Simulation summary

monoclinic MnFeIr$_6$Al$_4$ (space group No. 12) was studied in HISS, where its magnetization M equals 0.75 μB/atom.
stannite Cu2MnSnS4 (space group I-42m) was studied in GGA-PBEsol, where its magnetization M equals 0.60 μB/atom. In the lab, it shows a saturation moment per atom of 0.5875 μB (in a saturating field, 1.4 K, vibrating-sample magnetometry).
trigonal MnBiSbO$_6$ (space group No. 149) was studied in rMS-RPBEl, where its magnetization M equals 0.55 μB/atom.
Within GGA-PBEsol, rhombohedral La$_6$CoO$_{12}$ (space group No. 148) is found to have a magnetization M of 0.16 μB/atom.
orthorhombic TiV (space group No. 65) (lattice parameters set to TiNb values) was studied in PBEsol+SOC, where its magnetization M equals 0.77 μB/atom.
Within optB88-vdW, monoclinic PtCo$_4$Pd (space group No. 10) (lattice parameters set to MnCo$_4$Pd values) is found to have a magnetization M of 1.21 μB/atom.
Within SCAN+rVV10, cubic VPd$_3$ (space group No. 221) (under biaxial strain of +2.4% in the (111) plane, other dimensions fixed) (remark: not the ground state) is found to have a magnetization M of 0.33 μB/atom.
Within WC, RhAu (space group I41/amd) (on the lattice of RhPt) is found to have a magnetization M of 0.30 μB/atom.
Within rVV10, trigonal Sn$_2$MoS$_2$Se$_4$ (space group No. 164) (remark: doubtful: two programs disagree under rVV10) is found to have a magnetization M of 0.22 μB/atom.
Within LDA (VWN), tetragonal Co$_2$PdPt$_5$ (space group No. 139) (+2.4% uniaxial strain parallel to [001]) is found to have a magnetization M of 0.70 μB/atom.
Within HSE, GdCuO2 (space group P63/mmc) (-2% biaxial strain in the (0001) plane) is found to have a magnetization M of 1.75 μB/atom.
Within DFT-LDA, cubic TaCo$_3$S$_4$ (space group No. 215) (remark: not the ground state) is found to have a magnetization M of 0.69 μB/atom.
Within rVV10, HfVI6 (space group C2/m) (+1.5% biaxial strain in the (0001) plane, other dimensions held) is found to have a magnetization M of 0.00 μB/atom.
Within rMS-RPBEl, cubic V$_4$SiSe$_8$ (space group No. 216) is found to have a magnetization M of 0.31 μB/atom.
trigonal NiRe$_2$O$_8$ (space group No. 164) (under biaxial strain of +3% in the (0001) plane) was studied in rVV10, where its magnetization M equals 0.18 μB/atom.
cubic RuCuIr$_2$ (space group No. 225) was studied in r2SCAN+SOC, where its magnetization M equals 0.75 μB/atom.
monoclinic CeZrPd$_2$Sb$_2$ (space group No. 12) was studied in HSE, where its magnetization M equals 0.01 μB/atom.
monoclinic RbFeS$_2$ (space group No. 15) (lattice parameters set to RbFeSe$_2$ values) was studied in r2SCAN0, where its magnetization M equals 0.00 μB/atom.
monoclinic Mg$_3$VO$_4$ (space group No. 13) (under biaxial strain of -3.6% in the (100) plane) was studied in HSE, where its magnetization M equals 0.00 μB/atom.
orthorhombic LaPdNi$_4$ (space group No. 65) was studied in r²SCAN, where its magnetization M equals 0.28 μB/atom.
Within r2SCAN+SOC, tetragonal FeMn$_3$Al$_4$ (space group No. 123) is found to have a magnetization M of 1.08 μB/atom.
VReS3Se (space group P3m1) (on the lattice of WReS3Se) was studied in DFT-LDA, where its magnetization M equals 0.00 μB/atom.
tetragonal RhAg$_2$ (space group No. 139) was studied in HSE, where its magnetization M equals 0.39 μB/atom.
Within GGA-PBEsol, orthorhombic CrP$_4$ (space group No. 71) is found to have a magnetization M of 0.32 μB/atom.
MnGaGe (space group P4/nmm) (-3.6% biaxial strain in the (100) plane) was studied in r2SCAN+SOC, where its magnetization M equals 0.94 μB/atom. When unstrained MnGaGe (Cu2Sb type, P4/nmm) is measured, the saturation moment per atom is 0.553 μB.
Within r²SCAN, trigonal CrGa$_2$Se$_4$ (space group No. 164) (lattice parameters set to CrGa$_2$S$_4$ values) is found to have a magnetization M of 0.53 μB/atom.
trigonal VSSe (space group No. 156) was studied in r2SCAN+D3(BJ), where its magnetization M equals 0.32 μB/atom.
CoWN2 (space group P63mc) was studied in WC (remark: not the ground state), where its magnetization M equals 0.62 μB/atom.
Within r2SCAN+D3(BJ), VWS3Te (space group P3m1, trigonal) is found to have a magnetization M of 0.18 μB/atom.
Within r2SCAN+rVV10, cubic Ni$_7$Ge (space group No. 225) is found to have a magnetization M of 0.47 μB/atom.
tetragonal Ba$_3$Fe$_2$S$_6$ (space group No. 139) was studied in r²SCAN (remark: not the ground state), where its magnetization M equals 0.83 μB/atom.
Within GGA-PBEsol, FrCoF6 (space group R-3) (on the lattice of FrRhF6) is found to have a magnetization M of 0.25 μB/atom.